* galena (PbS) (Fm-3m), (110) surface, 12.5 Å film: HSE E_vac − E_CBM 3.3 eV; vs measured: PbS (Fm-3m): electron affinity = 4.6 eV (300 K)
* rhombohedral ordered AlP₀.₅As₀.₅ (R3m), neutral As antisite on the P site (As_P), under +1.2% of biaxial strain in the (0001) plane ({111} on the underlying cubic axes), 52-atom cell, from the pure elements: GGA-PBE (remark: doubtful: it includes the strain energy of another functional's geometry) formation energy 0.3 eV
* B1 lead selenide(110), 4.4 Å film: HSE computed direct band gap 2.385 eV; vs measured: bulk PbSe (rocksalt, Fm-3m): smallest direct gap = 0.29 eV (300 K, direct)
* tetragonal CuInGeSe₄ (I4̄), neutral Cu antisite on the In site (Cu_In), 35-atom cell, from the pure elements: GGA-PBEsol formation energy 1.6 eV
* zinc-blende aluminum phosphide(110) (F4̄3m), 3.9 Å film: HSE computed direct band gap 3.225 eV; vs measured: bulk AlP (F-43m): smallest direct gap = 3.62 eV (experimental value from Madelung's handbook)
* monoclinic Al₄SiO₈(001) (C2/m), 14.8 Å film: LDA (remark: doubtful: it includes the strain energy of another functional's geometry) surface energy σ 2.4 J/m2
* rhombohedral ordered AlP₀.₄As₀.₆ (R3m), Zn at the Al position (Zn_Al) (site 3 of 5), 1 in 15: r²SCAN lattice constant a 3.945 angstrom, unit-cell edge length c 48.60 angstrom, ⟨dNN⟩ (dopant site, 4-fold coordination) 2.424 angstrom, relative variation of the volume per atom -0.189 %
* tetragonal CoNiSnSi(110) (P4mm), 4.5 Å film: LDA density of states within about 0.2 eV of the Fermi energy 0.868 states/eV per atom
* monoclinic HfSSe (C2/m), two-dimensional (2D) nanosheet, 5 layers: r²SCAN+D3(BJ) orientationally averaged effective hole mass (harmonic average) 0.207 m₀
* orthorhombic ordered Ge₀.₅Si₀.₅O₂ (Cmmm), F at the O position (F_O) (next to 2 Ge and 1 Si), 1 in 16: PBE+D3(BJ) (remark: doubtful: it includes the strain energy of another functional's geometry) substitutional energy 2.2 eV
* Co (Fm-3m), neutral H interstitial, 27-atom cell: GGA-PBEsol maximum change in position of a host atom 0.039 angstrom
* rhombohedral ordered PbS₀.₅Se₀.₅ (R3̄m), neutral Se antisite on the Pb site (Se_Pb), 28-atom cell: LDA computed widest gap in the density of states around EF 0.453 eV, computed energy gap between occupied and unoccupied states 0.453 eV; vs measured: undoped PbS0.5Se0.5 (alloy, Fm-3m): band gap = 0.33 eV (300 K)
* tetragonal ordered Ta₀.₅Nb₀.₅Ru(110) (P4/mmm), 6.4 Å film: r²SCAN surface energy σ 2.5 J/m2
* orthorhombic BaPbZr₂O₆ (Amm2), neutral missing O atom (V_O) (3-fold site), 30-atom cell, from the pure elements: GGA-PBEsol formation energy 5.1 eV
* alpha-LiAlO2 (R-3m), (11-20) surface, 4.2 Å film: r²SCAN+D4 computed band-gap energy 3.1 eV
* rhombohedral VCrCl₆ (R3), two-dimensional (2D) nanosheet, 1 layer: rev-vdW-DF2 formation enthalpy -1.3 eV per atom
* orthorhombic Ti₂PtPdSi₂(100) (Pmn2₁), 3.8 Å film: GGA-PBE surface energy σ 2.0 J/m2
* monoclinic magnesium metasilicate (C2/m): GGA-PBEsol computed widest gap in the density of states around EF 4.537 eV, computed energy gap between occupied and unoccupied states 4.537 eV; vs measured: MgSiO3 (enstatite, Pbca): band gap = 8.8 eV (300 K, normal-incidence specular reflectance)
* hexagonal HfMoN₂(112̄0) (P6̄m2), 5.9 Å film: GGA-PBE work function 3.9 eV
* tetragonal AgCuAl₂(110) (P4mm), 7.9 Å film: GGA-PBEsol work function 4.4 eV
* tetragonal CuSnO₂ (P4mm), two-dimensional (2D) nanosheet, 3 layers: PBE+D3(BJ) cleaving energy 0.4 J/m2
* monoclinic ordered BiSbS₁.₅Te₁.₅ (C2/m), two-dimensional (2D) nanosheet, 2 layers: revTPSS ionization potential (IP) 5.3 eV
* R8 silicon(101̄0), 6.1 Å film, hydrogen-capped: HSE E_vac − E_CBM 3.3 eV
* NbC, (001) film, about 9 Å thick, with Mo for the outermost Nb: GGA-PBE average nearest-neighbor distance 2.135 angstrom, thickness d from the bottommost to the topmost atom 6.721 angstrom, dNN between a substituted site and the rest of the film 2.025 angstrom
* Ga2AlP2As (P3m1): GGA-PBE lattice constant a 3.951 angstrom, unit-cell edge length c 9.662 angstrom
* tetragonal Ca₄PSbO (I4mm): GGA-PBEsol bulk elastic modulus 55 GPa
* Ga3AsSbP (Cm): PBE+D3 (remark: doubtful: it includes the strain energy of another functional's geometry) Ga₃AsSb₂–Ga₃AsP₂ mixing energy (Cmc21 endmembers as reference) 22.78 meV per atom
* monoclinic ScInS₃(010) (Cm), 5.7 Å film: GGA-PBE E_vac − E_CBM 4.6 eV
* PbBrI (P3m1), sheet, 1 layer: LDA (remark: doubtful) E_vac − E_CBM 4.1 eV
* W2Nb2SeS3Te4 (P3m1): rVV10 (remark: doubtful: the average over energy may be far from the value at the Fermi level itself, and can even change the other way) density of states within about 0.4 eV of the Fermi energy 0.454 states/eV per atom
* orthorhombic ordered PbHf₀.₂₅Zr₀.₂₅Ti₀.₅O₃ (Imm2): MACE-MPA-0 (machine-learned potential) highest Γ-point phonon frequency of the simulation cell 786.2 cm^-1, Pb₂ZrTiO₆–Pb₂HfTiO₆ mixing energy (Amm2 endmembers as reference) 1.258 meV per atom
* monoclinic GeSiN₂O(010) (Cm), 9.0 Å film: GGA-PBEsol (remark: doubtful: it includes the strain energy of another functional's geometry) surface energy σ 1.9 J/m2